formula, symmetry, case, functional, volume [Å³/atom], measured
Mo3Ti, #223, -, GGA-PBE, 16.0, -
aluminum antimonide, #216, +0.5% equibiaxial strain in (001), PBE+SOC, 30.4, unstrained AlSb (F-43m): volume 28.86 Å³/atom (diffraction)
ZrCd2Al, #225, -, AM05, 19.6, -
B2 ZrRu, Pm-3m, -, WC, 17.0, volume 17.21 Å³/atom (diffraction)